Computed values

PBEsol gives Zr2CO [R3m] an orientation-averaged ρλ product of 32.68 10⁻¹⁶ Ω m², a basal-plane resistivity scaling figure of merit (ρ0λ) of 27.58 10⁻¹⁶ Ω m², a ρ0λ along c of 51.86 10⁻¹⁶ Ω m², a Poisson's ratio νH in the Hill approximation of 0.260, a longitudinal sound speed in the polycrystalline material of 7.289 km/s and a transverse acoustic velocity vT in polycrystalline form of 4.149 km/s.
PET-MAD-S 1.6 (machine-learned potential) gives Ta6CN5 [P-31m] a min. optical phonon freq. at Γ (imag. as negative) of 124.7 cm⁻¹.
HISS gives SrMn2Sb2 [P-3m1] (+1% biaxial strain in the (0001) plane) (remark: not the ground state; doubtful: it relaxed to a cell whose proportions differ from the given one's by over 8%) a magnetization M of 2.0 μB/atom.
HISS gives Cs2KRbSeS [I2_12_12_1] a VRH shear modulus G of 5.67 GPa, an isotropic Young's modulus in the Voigt–Reuss–Hill (VRH) scheme of 15.19 GPa, a maximum zone-centre phonon frequency ω_max of the modelled cell of 159.2 cm⁻¹, a formation energy referenced to the P-4m2 phases of Cs2KRbS2 and Cs2KRbSe2 of 2.288 meV per atom, a Poisson's ratio νH in the Hill approximation of 0.341 and a longitudinal sound speed in the polycrystalline material of 2.699 km/s.
rVV10 predicts that H2GaBr5 [P1] has a min. optical phonon freq. at Γ (imag. as negative) of 35.62 cm⁻¹.
SevenNet-l3i5 (machine-learned potential) predicts that In5As3S3 [Pmm2] has a ΔHf of -0.4 eV atom⁻¹.
HISS gives K2GaH5 [P4/mmm] an elastic constant C13 of 11.62 GPa, an elastic constant C33 of 62.99 GPa, an elastic constant C44 of 15.60 GPa, a Poisson's ratio νH in the Hill approximation of 0.216, a longitudinal sound speed in the polycrystalline material of 4.485 km/s and a transverse acoustic velocity vT in polycrystalline form of 2.700 km/s.
LDA gives Sn2PbSi [P3m1] a density of electronic states g(E) within roughly 0.2 eV on either side of the Fermi level of 0.198 states/eV per atom.
LAK gives Pd2AuZn3 [P4/mmm] a volume per atom of 16 A^3/atom.
HSE06 gives Ga2AlN3 [P63mc] a theoretical VBM–CBM gap of 3.9 eV. Experiment gives Ga2AlN3 (alloy, P63mc) a band gap of 4.09 eV (film, photoluminescence peak).
LDA predicts that PbSi4GeC4 [Cm] (remark: doubtful: it includes the strain energy of another functional's geometry) has a ΔHf of 0.3 eV atom⁻¹.
PBEsol predicts that CdPbGeO4 [Pmc2_1] (biaxially strained by +0.8% in the (100) plane) has a volume per atom of 14 A^3/atom.
PBEsol predicts that AlB4N5 [I-4m2] (at 2.5 GPa) (remark: without LO-TO splitting) has an ω_max(Γ) of 1197 cm⁻¹.
EAM (force field) predicts that Au4Al3 [I4/mmm] (remark: doubtful: it relaxed to a cell whose proportions differ from the given one's by over 8%) has a min. optical phonon freq. at Γ (imag. as negative) of 40.53 cm⁻¹.
PBEsol predicts that CsAuCl6 [R-3] has an elastic constant C11 of 13.02 GPa, an elastic constant C12 of 5.47 GPa, an elastic constant C13 of 4.33 GPa, an elastic constant C33 of 26.12 GPa and an elastic constant C44 of 0.99 GPa.
SG4 predicts that Sn5Ge4Si [Imm2] has a density of electronic states g(E) within roughly 0.2 eV on either side of the Fermi level of 0.097 states/eV per atom.
LDA predicts that InAlO3 [P2_1/m] (remark: without LO-TO splitting) has an ω_max(Γ) of 796 cm⁻¹.
HSE06+D3(BJ) predicts that WSeCl4 [P-1] (with the lattice vectors of WSCl4) has a min. optical phonon freq. at Γ (imag. as negative) of 42.77 cm⁻¹.
HSE06 predicts that CsRbLi2Hg2Se4 [Cmm2] (with the lattice vectors of CsRbLi2Hg2Te4) has a theoretical VBM–CBM gap of 2.6 eV.
PBEsol predicts that TiCu2Sn [P4/mmm] (with the lattice vectors of TiCu2Ge) has a density of electronic states g(E) within roughly 0.2 eV on either side of the Fermi level of 0.658 states/eV per atom, an average electron speed at the Fermi level of 3.386 10⁵ m/s, a directionally averaged bare plasma frequency of 4.411 eV, an intraband plasma energy for polarisation parallel to the basal plane of 4.624 eV, an intraband plasma energy for polarisation parallel to the c axis of 3.951 eV and an orientation-averaged ρλ product of 11.16 10⁻¹⁶ Ω m².
PBEsol predicts that rock salt lanthanum monoselenide [Fm-3m] has a density of electronic states g(E) within roughly 0.4 eV on either side of the Fermi level of 0.537 states/eV per atom, a VRH shear modulus G of 35.39 GPa, an isotropic Young's modulus in the Voigt–Reuss–Hill (VRH) scheme of 92.23 GPa, an elastic constant C11 of 195.8 GPa, an elastic constant C12 of 19.35 GPa and an elastic constant C44 of 17.10 GPa.
r2SCAN gives Nb2CSi [Pmm2] a ΔHf of -0.2 eV atom⁻¹.
PBEsol predicts that CsRb7Te4 [Pm] has a CBM effective mass of 0.24 mₑ.
HSE06 predicts that AlNbO4 [I-4m2] has a volume per atom of 11 A^3/atom.
LDA predicts that CdScSe2 [R-3m] has a volume per atom of 21 A^3/atom.
r²SCAN+SOC gives Cd3Pt4In [I4/mmm] (remark: doubtful: it includes the strain energy of another functional's geometry) a ΔHf of -0.4 eV atom⁻¹.
HSE12 gives Mg3ZnY2Si4 [Fmmm] (remark: doubtful: the cell and its end members may not have kept one structure) a formation energy referenced to the P4/mmm phases of Mg2YSi2 and Zn2YSi2 of 1.965 meV per atom.
r2SCAN gives diamond cubic elemental tin (at p = 2 GPa) a unit cell dimension a of 6.476 angstrom, a density of 5.805 g/cm3, a nearest-neighbor distance averaged over all atoms of 2.804 angstrom, a shortest bond length from Sn to its first coordination sphere of 2.804 angstrom, a longest center-to-vertex distance in the Sn coordination polyhedron of 2.804 angstrom and a relative volume variation of -4.118 %. When Sn (diamond, Fd-3m) at ambient pressure is measured, a = 6.46 Å (gray tin). When Sn (α (grey tin), cubic, Fd-3m) at ambient pressure is measured, the density is 5769 kg/m³.
LDA predicts that BeGePAs [I2_12_12_1] has a mh* (harmonic average over directions) of 0.219 mₑ.
PET-OMAD-S (machine-learned potential) gives Hg2Zn3S3Te2 [R3m] a VRH shear modulus G of 19.22 GPa, an isotropic Young's modulus in the Voigt–Reuss–Hill (VRH) scheme of 51.57 GPa, an elastic constant C11 of 75.55 GPa, an elastic constant C12 of 41.64 GPa, an elastic constant C13 of 37.51 GPa and an elastic constant C33 of 109.1 GPa.
vdW-DF-C09 predicts that BaMgIn3 [I-4m2] (-0.5% biaxial strain in the (001) plane) has a volume per atom of 29 A^3/atom.
PBEsol gives TaRu2Sb [P4/mmm] an orientation-averaged ρλ product of 8.605 10⁻¹⁶ Ω m², a basal-plane resistivity scaling figure of merit (ρ0λ) of 13.88 10⁻¹⁶ Ω m², a ρ0λ along c of 4.889 10⁻¹⁶ Ω m², a Poisson's ratio νH in the Hill approximation of 0.382, a longitudinal sound speed in the polycrystalline material of 4.936 km/s and a transverse acoustic velocity vT in polycrystalline form of 2.156 km/s.